TaNi$_2$Al (space group P4/mmm) by PBEsol -> incompressibility 200 GPa
WNi$_2$Cu (space group P4/mmm) by MACE-MPA-0 (machine-learned potential) -> incompressibility 187 GPa
MgO (space group P6$_3$/m) by PBEsol -> lowest zone-center optical phonon frequency (negative if imaginary) 132.2 cm^-1, Tr(κ$_L$)/3 at room temperature 34.94 W/m-K, lattice contribution to the thermal conductivity normal to the c axis at room temperature 22.87 W/m-K, c-axis lattice thermal conductivity at room temperature 59.07 W/m-K, average κ$_L$ at room temperature (isotopically pure) 36.90 W/m-K; vs observed: MgO (Fm-3m): thermal conductivity 34.3 W/(m K) (298 K), thermal conductivity 36 W/(m K) (filler material), thermal conductivity 40 W/(m K) (ceramic, 298 K, approximate typical value, dense, fine-grained)
YSH (space group P63/mmc) by WC -> calculated bandgap energy 1.84 eV
Cs$_3$KAu$_4$ (space group Pm-3m) by r²SCAN -> formation energy -0.28 eV atom⁻¹
CsMgSbBr$_6$ (space group P312), 6 GPa by BEEF-vdW -> calculated min. direct gap 2.680 eV
ZrVGe (space group P4/nmm) by PET-OMAD-S (machine-learned potential) -> formation energy -0.73 eV atom⁻¹
GaSn (space group P-6m2) by HSE06 (remark: doubtful: it relaxed to a cell whose proportions differ from the given one's by over 8%) -> density of states within about 0.2 eV of the Fermi energy 0.395 states/eV per atom, ⟨v$_F$⟩ 13.71 10⁵ m/s
Na$_3$AlAs$_2$ (space group Ibam) by r2SCAN+D3(BJ)-ATM -> calculated bandgap energy 1.63 eV
Al$_3$GaTiO$_8$ (space group Cm) by PBEsol (remark: doubtful) -> electron effective mass 1.97 m_0
Zr4VWN6 (space group C2/m) by PBEsol (remark: not the ground state) -> calculated bandgap energy 0.00 eV
Zn$_2$GeSiN$_4$ (space group I-42m) by r²SCAN -> lattice constant a 4.312 Å, cell parameter along the c axis 9.240 Å, ρ$_{calc}$ 5.558 g cm⁻³, mean nearest-neighbor separation 1.840 Å, minimum first-shell distance around Si 1.762 Å, longest center-to-vertex distance in the Si coordination polyhedron 1.762 Å
PtAu$_3$ (space group P4/mmm) by HSE06 -> volume per atom 16.9 Å^3/atom
In$_3$Ga$_5$P$_2$As$_6$ (space group R3m), (0001) plane strained biaxially by +0.8% by MACE-MPA-0+D3(BJ) (machine-learned potential) -> volume per atom 24.6 Å^3/atom
Co$_2$N (space group Pnnm), (001) plane strained biaxially by +1.6% by r²SCAN -> longest center-to-vertex distance in the Co coordination polyhedron 1.884 Å, out-of-plane strain ε$_⊥$ for the (001) orientation -1.524 %
Ni2Ag5 (space group C2/m) by r2SCAN+rVV10 -> volume per atom 15.0 Å^3/atom
AlB (space group R-3m) by r²SCAN -> incompressibility 150 GPa
FrCsPb$_2$F$_6$ (space group Fm-3m) by MS-PBEl -> volume per atom 23.8 Å^3/atom
BaSrTe2 (space group R3m) by r²SCAN -> lattice constant a 4.766 Å, cell parameter along the c axis 24.95 Å, ρ$_{calc}$ 4.873 g cm⁻³, mean nearest-neighbor separation 3.404 Å
ScNbO$_4$ (space group C2/c) by r2SCAN+D3(BJ)-ATM (remark: doubtful) -> reciprocal of the direction-averaged inverse hole effective mass 2.541 m_0
Ta3Hg (space group Pm-3n) by SevenNet-0 (machine-learned potential) -> formation energy 0.14 eV atom⁻¹
TiRhP (space group P-62m) by r²SCAN -> ρ$_{calc}$ 7.324 g cm⁻³, mean nearest-neighbor separation 2.429 Å, lattice constant a 6.249 Å, cell parameter along the c axis 3.655 Å, mean distance between the titanium site and the 11 closest atoms 2.743 Å
Zn$_6$S$_3$SeTe$_2$ (space group P3m1) by MGGAC -> electron effective mass 0.21 m_0
Au$_2$ZnAsS$_4$ (space group I-42m) by r2SCAN+SOC -> density of states within about 0.2 eV of the Fermi energy 0.368 states/eV per atom
thortveitite (Sc$_2$Si$_2$O$_7$), (100) plane strained biaxially by +1.5% by r2SCAN+D3(BJ)-ATM (remark: without LO-TO splitting) -> highest Γ-point phonon frequency 1163 cm^-1
BaZn2AgGa (space group I4mm) by PET-OMAD-S (machine-learned potential) -> C$_{44}$ 19.06 GPa, maximum phonon frequency at Γ (simulation cell) 174.0 cm^-1, mixing enthalpy with respect to I4mm BaZn$_3$Ga and I4mm BaAg$_3$Ga -2.859 meV/atom, Voigt-Reuss-Hill Poisson ratio ν$_{VRH}$ 0.364, polycrystalline longitudinal sound velocity 3.271 km/s, transverse wave speed c$_T$ in a polycrystalline solid 1.514 km/s
HgGaAlTe2SSe (space group P1) by PBEsol (remark: doubtful) -> static dielectric constant ε$_0$ 13.8
stannite Ag$_2$ZnSiS$_4$ by optPBE-vdW -> calculated bandgap energy 1.08 eV; vs observed: Ag2ZnSiS4 (Pc): optical gap 3.28 eV (at an unstated temperature, by diffuse reflectance spectroscopy)
TaTiC$_2$ (space group P4/mmm) by WC -> volume per atom 10.6 Å^3/atom
TaNiSi4 (space group R-3m) by HSE12s -> density of states within about 0.2 eV of the Fermi energy 0.396 states/eV per atom
Ba4Mg2AgAuSn4 (space group Imm2) by HSE06 -> volume per atom 33.8 Å^3/atom
Rh$_2$CuSi (space group Fm-3m) by HSE06 -> lowest zone-center optical phonon frequency (negative if imaginary) 209.0 cm^-1